Simulation summary

Measurements on OsSe2 (Pa-3) find a formation enthalpy of -136 kJ/mol, or -0.4698 eV/atom (powder, 298 K, torsion effusion decomposition pressures). According to DFT (PBE), OsSe2 [Pa-3] has an energy of formation of -0.17 eV/atom.
In the lab, Zn3As2 (P42/nmc) shows a formation enthalpy of -136 kJ/mol. At the BEEF-vdW level, Zn<sub>3</sub>As<sub>2</sub> [No. 137] shows an energy of formation of -0.15 eV/atom.